Computed values

r2SCAN+rVV10 run on NbSn2S3Se3 (R3, no. 146), pressurized to 4 GPa finished: cell parameter a = 6.419 angstrom, lattice constant c = 16.80 angstrom, theoretical density = 5.514 g/cm3, mean NN distance = 2.517 angstrom, minimum first-shell distance around Nb = 2.364 angstrom, distance from Nb to its farthest first-shell neighbor = 2.364 angstrom
GGA-PBEsol run on Ni2In3 (P-3m1, no. 164), uniaxially strained by -1.5% along [11-20] finished: atomic volume = 17.2 Å3/atom [expt.: unstrained Ni2In3 (P-3m1): volume 17.65 Å³/atom (diffraction)]
HSE run on Ti3C (Pnma) finished: formation energy from the elements = -0.49 eV per atom
HSE06+D3(BJ) run on C18H16S2 (P21/c, no. 14), pressurized to 1.5 GPa finished: theoretical VBM–CBM gap = 3.34 eV
HSE run on Co3Pt2Pd5 (P4/mmm, no. 123) finished: near-Fermi-level density of states (DOS, window half-width ≈ 0.2 eV) = 0.337 states/eV per atom, near-EF spin polarization = -33.43 %, maximum atom-resolved spin moment = 2.410 Bohr magnetons
HSE run on HfTi2Pd4Sb4 (Ama2, no. 40) finished: formation energy from the elements = -0.79 eV per atom
LDA run on Sr2P2O5 (Immm) (remark: doubtful: the gap is so narrow that the bands may be inverted) finished: electron effective mass m* = 1.49 m_e
PET-MAD-S 1.6 (machine-learned potential) run on TaNb3As2Sb2 (Cm) finished: incompressibility = 141 GPa
GGA-PBEsol run on InGa5AsSb5 (P3m1, no. 156) finished: formation energy from the elements = -0.14 eV per atom
r²SCAN run on ordered Zn0.75Hg0.25S0.75Se0.25 (Amm2, no. 38) finished: theoretical direct gap Eg,dir = 1.379 eV
DD-r2SCANH run on C3H3BrO2 (Cmc21, no. 36), pressurized to 3 GPa finished: absorption edge at α = 10 μm⁻¹ = 5.259 eV, reflectance R at λ = 589 nm = 8.863 %, real part of the complex refractive index at 589 nm = 1.848, extinction coefficient at 589 nm = 0.000, real part of the complex refractive index at 193 nm = 1.331, extinction coefficient at 193 nm = 0.605
r²SCAN run on ScCu2GeP (I4mm), on the lattice of YCu2GeP finished: theoretical VBM–CBM gap = 0.00 eV